HfTaAlC [P-6m2] by TPSS -> DOS within ~0.4 eV of E_F 0.298 states/eV per atom
SnSi5C2Ge4 [Cm], +2.4% uniaxial strain along [100] by GGA-PBEsol -> DOS within ~0.4 eV of E_F 0.079 states/eV per atom
SnSi5C3Ge3 [P3m1] by SCAN (remark: doubtful) -> DOS within ~0.4 eV of E_F 0.258 states/eV per atom
Pb3Hg3STe5 [Pmmm], keeping the Pb3Sn3STe5 lattice by r²SCAN (remark: doubtful) -> DOS within ~0.4 eV of E_F 0.331 states/eV per atom
NbSnSSe3 [P3m1] by rev-vdW-DF2 -> DOS within ~0.4 eV of E_F 0.548 states/eV per atom
Co4GeSi3 [P21], on the lattice of Pt4GeSi3 by optB88-vdW -> DOS within ~0.4 eV of E_F 1.085 states/eV per atom
Pb3Zr2Te7 [I4/mmm] by r²SCAN -> DOS within ~0.4 eV of E_F 0.349 states/eV per atom
platinum disulfide [Pa-3] by LDA -> DOS within ~0.4 eV of E_F 0.611 states/eV per atom, relative energy vs. the P63mc polymorph 185.8 meV/atom, G_VRH 46.49 GPa, isotropic Young's modulus in the Voigt–Reuss–Hill (VRH) scheme 127.2 GPa
AuInCr4Se8 [F-43m], keeping the AuInCr4S8 lattice by r²SCAN -> DOS within ~0.4 eV of E_F 0.057 states/eV per atom, spin polarization near E_F 16.97 %, maximum spin magnetic moment on a single atom 2.685 μ_B
Ta2W3CrC6 [Cm] by GGA-PBEsol (remark: doubtful) -> DOS within ~0.4 eV of E_F 0.449 states/eV per atom
MnFeAs [P4/nmm], +1.5% isotropic strain within the (001) plane by GGA-PBEsol -> DOS within ~0.4 eV of E_F 0.735 states/eV per atom, maximum spin magnetic moment on a single atom 3.054 μ_B, E_strain 4.631 meV/atom, average in-plane stress (tensile positive) 3.213 GPa [experiment: unstrained MnFeAs (Cu2Sb type, P4/nmm): ordered moment = 3.6 μB (for Mn, M(II) site, mainly Mn)]
TaNb5N6 [P-6m2] by LDA -> DOS within ~0.4 eV of E_F 0.212 states/eV per atom
Zn3PAs [Cmme], P = 16 GPa by GGA-PBEsol -> DOS within ~0.4 eV of E_F 0.169 states/eV per atom
Fe8Co7Ni [P4/mmm] by GGA-PBEsol -> DOS within ~0.4 eV of E_F 0.800 states/eV per atom, spin polarization near E_F -58.92 %, maximum spin magnetic moment on a single atom 2.797 μ_B
CsMnP [P4/nmm], alternating spin-up and spin-down (110) planes by GGA-PBE -> DOS within ~0.4 eV of E_F 0.413 states/eV per atom, maximum spin magnetic moment on a single atom 3.767 μ_B [experiment: CsMnP (P4/nmm): ordered moment = 3.55 μB (for Mn, at 5 K, by neutron diffraction, on a powder)]
Al2TaCo3 [Cm] by WC -> DOS within ~0.4 eV of E_F 0.991 states/eV per atom, spin polarization near E_F -8.25 %, maximum spin magnetic moment on a single atom 0.384 μ_B
NbMoAl10 [P312] by vdW-DF-cx (remark: doubtful) -> DOS within ~0.4 eV of E_F 0.325 states/eV per atom
thiospinel nickel cobalt sulfide by GGA-PBEsol -> DOS within ~0.4 eV of E_F 0.521 states/eV per atom
AgCuO4 [Imma], +1% uniaxial strain along [010] by GGA-PBE -> DOS within ~0.4 eV of E_F 0.713 states/eV per atom, spin polarization near E_F -2.78 %, maximum spin magnetic moment on a single atom 0.052 μ_B, E_strain 0.410 meV/atom, tension-positive uniaxial stress 1.085 GPa
Ti3C2Si MAX phase, uniaxial strain ε = +1% along [1-100] by r²SCAN -> DOS within ~0.4 eV of E_F 0.303 states/eV per atom, E_strain 1.209 meV/atom, tension-positive uniaxial stress 3.347 GPa
Cr3CuN [P-4m2], keeping the Cr3AgN lattice by r²SCAN -> DOS within ~0.4 eV of E_F 0.444 states/eV per atom, maximum spin magnetic moment on a single atom 2.706 μ_B
Li4Fe3NiO8 [R-3m] by r²SCAN (remark: doubtful) -> DOS within ~0.4 eV of E_F 0.247 states/eV per atom, spin polarization near E_F 98.89 %
rhenium diboride [P63/mmc], P = 8 GPa by optB88-vdW -> DOS within ~0.4 eV of E_F 0.355 states/eV per atom
Sc12MnCoTe4 [P-62m], P = 8 GPa by GGA-PBE -> DOS within ~0.4 eV of E_F 0.954 states/eV per atom